Computed values

compound, space group, case, functional, remark, result, experimental value
PdRh2La2, -, "thin film exposing the (100) face, ~9 Å thick, indexed on the ordered crystal's axes, outermost La replaced by Lu", r²SCAN, -, density of states within about 0.2 eV of the Fermi energy 0.711 states/eV per atom, -
NaCl-type yttrium monosulfide, -, "(001) face, thickness t = 16.4 Å", mBEEF, doubtful: it includes the strain energy of another functional's geometry, E_surf 0.51 J/m², -
potassium trifluorostannate(II), R-3, -, r²SCAN, -, volume 19.3 Å^3/atom, "KSnF3 (P-1): volume = 19.00 Å³/atom (293 K, diffraction)"
ordered Sn0.6Si0.4, Cm, "substitutional Al impurity at the Si site (AlSi) (next to 1 Si and 3 Sn), sublattice concentration 1/12", HSE, -, substitution energy E_sub 0.14 eV, -